First-principles data

formula & symmetry & case & method & remark & result & experiment \\
\hline
CuBC$_4$N$_4$ & P-43m & - & r²SCAN+D3(BJ) & - & volume 15 Å³/atom & - \\
HgSiF6 & R-3 & - & PBE0 & without LO-TO splitting & top zone-centre optical mode 694 1/cm & - \\
cubic BaSnO$_3$ & Pm-3m & - & HSE06 & - & theoretical energy gap 2.6 eV & band gap = 2.97 eV (cubic perovskite, single crystal, 300 K, STEM-EELS) \\
ZrAuCu$_4$ & F-43m & +1.6% biaxial strain in the (111) plane, other dimensions held & r2SCAN & without LO-TO splitting & top zone-centre optical mode 307 1/cm & - \\
Ca2AgAs & Fm-3m & - & HSE03 & doubtful: the k-points may have missed a band edge, or a crossing of bands & theoretical lowest direct bandgap 0.301 eV & - \\
half-Heusler ErPdSb & - & - & PBEsol & doubtful: the run may have ended in a false, metastable or unconverged electronic or spin state & net magnetization 0.9 μB/atom & - \\
CuPtSn$_8$ & C222 & - & r2SCAN & - & volume 24 Å³/atom & - \\
Li$_3$PTeSe$_3$ & Cm & - & M08-SO & - & theoretical lowest direct bandgap 4.591 eV & - \\
InAl3Sb4 & P3m1 & - & SevenNet-l3i5 (machine-learned potential) & - & volume 32 Å³/atom & - \\
LiBaAs & P6$_3$/mmc & - & HSE06 & - & theoretical lowest direct bandgap 1.559 eV & - \\
KLaGe2O6 & Imm2 & - & MACE-MPA-0 (machine-learned potential) & - & formation energy -2.2 eV/atom & - \\
CsRbLi$_2$Se$_2$ & P4mm & - & PBEsol & - & B$_0$ 21 GPa & - \\
marcasite-type RuN$_2$ & - & - & SevenNet-l3i5 (machine-learned potential) & - & frequency of the lowest Γ-point optical mode (negative values denote imaginary frequencies) 105.9 1/cm & - \\
KYPo2 & P63/mmc & - & r2SCAN & without LO-TO splitting & top zone-centre optical mode 173 1/cm & - \\
TaNO & C2/m & - & r2SCAN & - & formation energy -2.1 eV/atom & - \\
Sr$_2$Ca$_2$Mg$_2$AsP$_3$ & Cm & - & HSE06 & - & volume 25 Å³/atom & - \\
NbVPd$_2$ & P4/mmm & - & HSE06 & - & B$_0$ 212 GPa & - \\
Hf4SnPbAs6 & I-42m & on the lattice of Hf4PbGeAs6 & r2SCAN & - & frequency of the lowest Γ-point optical mode (negative values denote imaginary frequencies) 51.36 1/cm & - \\
YAu$_2$Si$_2$ & I4/mmm & on the lattice of YFe2Si2 & r2SCAN & - & mean nearest-neighbour distance 2.384 Å; average distance from the Au site to its 4 nearest neighbors 2.372 Å & - \\
RbAg3Mg4Sb4 & I4mm & - & LDA & - & density of states within about 0.4 eV of the Fermi energy 0.232 states/eV per atom & - \\
LaIrSiC & P4/nmm & - & HSE06 & - & formation energy -0.7 eV/atom & - \\
Mg2ZnO3 & P3m1 & at 12 GPa & vdW-DF2 & - & volume 11 Å³/atom & - \\
SiGeO4 & P1 & - & PBEsol & - & total (electronic + ionic) dielectric constant 6 & - \\
B$_4$P$_2$AsSb & Amm2 & - & r2SCAN & - & longest center-to-vertex distance in the As coordination polyhedron 2.109 Å & - \\